formula	symmetry	method	result	experiment
Bi2Se3	P21/m	r2SCAN+rVV10 shifted to the HSE06 gap	static refractive index n(0) 3.72; ion-clamped dielectric constant 13.8; n(589 nm) 5.18; double refraction at long wavelengths 0.288; optical anisotropy Δn (589 nm) 0.690; E_onset (direct absorption, α = 1/μm) 1.60 eV	Bi2Se3 (R-3m): electronic permittivity 25.6 (in the basal plane, infrared reflectivity)
GaGeF5	Immm	r2SCAN shifted to the HSE06 gap	static refractive index n(0) 1.61; ion-clamped dielectric constant 2.58; n(589 nm) 1.63; double refraction at long wavelengths 0.031; optical anisotropy Δn (589 nm) 0.029; νd 36	-
KPuF6	P-31c	r2SCAN shifted to the HSE06 gap	static refractive index n(0) 1.47; ion-clamped dielectric constant 2.15; n(589 nm) 1.48; double refraction at long wavelengths 0.018; optical anisotropy Δn (589 nm) 0.019; νd 50	-
CsAgCaCl4	P21/m	r2SCAN+rVV10 shifted to the HSE06 gap	static refractive index n(0) 1.72; ion-clamped dielectric constant 2.95; n(589 nm) 1.74; double refraction at long wavelengths 0.042; optical anisotropy Δn (589 nm) 0.045; νd 42	-
CdScPuO6	P-31c	r2SCAN shifted to the HSE06 gap	static refractive index n(0) 2.27; ion-clamped dielectric constant 5.17; n(589 nm) 2.41; double refraction at long wavelengths 0.209; optical anisotropy Δn (589 nm) 0.241; νd 11	-
RbNaGa2Cl8	R-3	r2SCAN+rVV10 shifted to the HSE06 gap	static refractive index n(0) 1.68; ion-clamped dielectric constant 2.81; n(589 nm) 1.70; double refraction at long wavelengths 0.009; optical anisotropy Δn (589 nm) 0.010; νd 46	-
Cs4Dy3HoSe8	R-3m	r2SCAN+rVV10 shifted to the HSE06 gap	static refractive index n(0) 2.29; ion-clamped dielectric constant 5.25; n(589 nm) 2.44; double refraction at long wavelengths 0.069; optical anisotropy Δn (589 nm) 0.098; E_onset (direct absorption, α = 1/μm) 3.28 eV	-
GaAlP2	I-42d	r2SCAN shifted to the HSE06 gap	static refractive index n(0) 2.84; ion-clamped dielectric constant 8.05; n(589 nm) 3.06; double refraction at long wavelengths 0.003; optical anisotropy Δn (589 nm) 0.005; E_onset (direct absorption, α = 1/μm) 3.37 eV	-
K3(SeO4)F	I4/mcm	r2SCAN shifted to the HSE06 gap	static refractive index n(0) 1.56; ion-clamped dielectric constant 2.44; n(589 nm) 1.57; double refraction at long wavelengths 0.012; optical anisotropy Δn (589 nm) 0.012; νd 65	-
NaCa2C3H	P4/mbm	r2SCAN shifted to the HSE06 gap	static refractive index n(0) 2.41; ion-clamped dielectric constant 5.83; n(589 nm) 2.66; double refraction at long wavelengths 0.225; optical anisotropy Δn (589 nm) 0.264; E_onset (direct absorption, α = 1/μm) 2.60 eV	-
C15H12N2O	P-1	r2SCAN+rVV10 shifted to the HSE06 gap	static refractive index n(0) 1.84; ion-clamped dielectric constant 3.38; n(589 nm) 1.91; double refraction at long wavelengths 0.335; optical anisotropy Δn (589 nm) 0.407; νd 15	-
LiTl3V2Cl9	C2/m	r2SCAN+U shifted to the HSE06 gap	static refractive index n(0) 2.64; ion-clamped dielectric constant 6.97; n(589 nm) 2.01; double refraction at long wavelengths 1.541; optical anisotropy Δn (589 nm) 0.293; E_onset (direct absorption, α = 1/μm) 0.69 eV	-
C16H20O2P2	P21/c	r2SCAN+rVV10 shifted to the HSE06 gap	static refractive index n(0) 1.83; ion-clamped dielectric constant 3.34; n(589 nm) 1.91; double refraction at long wavelengths 0.342; optical anisotropy Δn (589 nm) 0.440; νd 12	-
W2MoTe2Se4	P3m1	r2SCAN shifted to the HSE06 gap with spin–orbit coupling	static refractive index n(0) 3.64; ion-clamped dielectric constant 13.2; n(589 nm) 4.18; double refraction at long wavelengths 0.814; optical anisotropy Δn (589 nm) 1.118; E_onset (direct absorption, α = 1/μm) 1.28 eV	-
Hg2Cd2ZnTe5	I-4m2	r2SCAN+rVV10 shifted to the HSE06 gap	static refractive index n(0) 3.02; ion-clamped dielectric constant 9.12; n(589 nm) 3.29; double refraction at long wavelengths 0.020; optical anisotropy Δn (589 nm) 0.087; E_onset (direct absorption, α = 1/μm) 0.93 eV	-
Rb6Cu2O5	Cm	r2SCAN shifted to the HSE06 gap	static refractive index n(0) 1.85; ion-clamped dielectric constant 3.41; n(589 nm) 2.01; double refraction at long wavelengths 0.380; optical anisotropy Δn (589 nm) 0.676; E_onset (direct absorption, α = 1/μm) 2.75 eV	-
Na3La3SnS8	R-3m	r2SCAN+rVV10 shifted to the HSE06 gap	static refractive index n(0) 2.28; ion-clamped dielectric constant 5.18; n(589 nm) 2.44; double refraction at long wavelengths 0.157; optical anisotropy Δn (589 nm) 0.219; E_onset (direct absorption, α = 1/μm) 1.91 eV	-
C6H4ClNO3	P21/c	r2SCAN+rVV10 shifted to the HSE06 gap	static refractive index n(0) 1.83; ion-clamped dielectric constant 3.33; n(589 nm) 1.89; double refraction at long wavelengths 0.541; optical anisotropy Δn (589 nm) 0.626; νd 17	-
triclinic Na4P4O12·4H2O	-	r2SCAN shifted to the HSE06 gap	static refractive index n(0) 1.48; ion-clamped dielectric constant 2.18; n(589 nm) 1.48; double refraction at long wavelengths 0.025; optical anisotropy Δn (589 nm) 0.025; νd 82	NaH2PO4 (P21/c): refractive index 1.481 (at 589 nm, least principal value)
Na3PaS4	P2/c	r2SCAN shifted to the HSE06 gap	static refractive index n(0) 2.22; ion-clamped dielectric constant 4.92; n(589 nm) 2.37; double refraction at long wavelengths 0.120; optical anisotropy Δn (589 nm) 0.162; νd 9.2	-
Sr2SiS4	Pnma	r2SCAN shifted to the HSE06 gap	static refractive index n(0) 2.17; ion-clamped dielectric constant 4.69; n(589 nm) 2.24; double refraction at long wavelengths 0.063; optical anisotropy Δn (589 nm) 0.070; νd 21	-
RbAgHfSeS2	P21/m	r2SCAN+rVV10 shifted to the HSE06 gap	static refractive index n(0) 2.50; ion-clamped dielectric constant 6.25; n(589 nm) 2.74; double refraction at long wavelengths 0.213; optical anisotropy Δn (589 nm) 0.376; E_onset (direct absorption, α = 1/μm) 2.32 eV	-
CmBO3	Pnma	r2SCAN shifted to the HSE06 gap	static refractive index n(0) 1.88; ion-clamped dielectric constant 3.53; n(589 nm) 1.90; double refraction at long wavelengths 0.059; optical anisotropy Δn (589 nm) 0.062; νd 62	-
Ba2AcNpO6	P21/c	r2SCAN shifted to the HSE06 gap	static refractive index n(0) 1.95; ion-clamped dielectric constant 3.80; n(589 nm) 1.98; double refraction at long wavelengths 0.022; optical anisotropy Δn (589 nm) 0.022; νd 39	-
La2CuMnO6	C2/m	r2SCAN+U shifted to the HSE06 gap	static refractive index n(0) 2.32; ion-clamped dielectric constant 5.39; n(589 nm) 2.42; double refraction at long wavelengths 0.079; optical anisotropy Δn (589 nm) 0.090; νd 16	-
TlCuGaF6	C2	r2SCAN shifted to the HSE06 gap	static refractive index n(0) 1.51; ion-clamped dielectric constant 2.29; n(589 nm) 1.53; double refraction at long wavelengths 0.032; optical anisotropy Δn (589 nm) 0.035; νd 55	-
LaAg3(CN)6·3H2O	P63/mcm	r2SCAN+rVV10 shifted to the HSE06 gap	static refractive index n(0) 1.85; ion-clamped dielectric constant 3.43; n(589 nm) 1.93; double refraction at long wavelengths 0.127; optical anisotropy Δn (589 nm) 0.080; νd 12	refractive index 1.699 (at 589 nm, greatest principal value)
BaNdFe2O5	Pmma	r2SCAN+U shifted to the HSE06 gap	static refractive index n(0) 2.18; ion-clamped dielectric constant 4.73; n(589 nm) 2.28; double refraction at long wavelengths 0.030; optical anisotropy Δn (589 nm) 0.051; E_onset (direct absorption, α = 1/μm) 2.40 eV	-
Ni(NH3)4(NO2)2	C2/m	r2SCAN+U+rVV10 shifted to the HSE06 gap	static refractive index n(0) 1.63; ion-clamped dielectric constant 2.66; n(589 nm) 1.65; double refraction at long wavelengths 0.252; optical anisotropy Δn (589 nm) 0.277; νd 37	Ni(NH3)4(NO2)2 (phase not stated): refractive index 1.598 (middle principal value)
CsBiBrF3	C2/m	r2SCAN shifted to the HSE06 gap with spin–orbit coupling	static refractive index n(0) 1.79; ion-clamped dielectric constant 3.21; n(589 nm) 1.84; double refraction at long wavelengths 0.099; optical anisotropy Δn (589 nm) 0.120; νd 21	-
KTl2CeCl6	P21/c	r2SCAN+U shifted to the HSE06 gap	static refractive index n(0) 1.69; ion-clamped dielectric constant 2.85; n(589 nm) 1.71; double refraction at long wavelengths 0.018; optical anisotropy Δn (589 nm) 0.019; νd 47	-
Cs2Sb2B2O7	P-3m1	r2SCAN shifted to the HSE06 gap	static refractive index n(0) 1.88; ion-clamped dielectric constant 3.53; n(589 nm) 1.93; double refraction at long wavelengths 0.115; optical anisotropy Δn (589 nm) 0.144; νd 23	-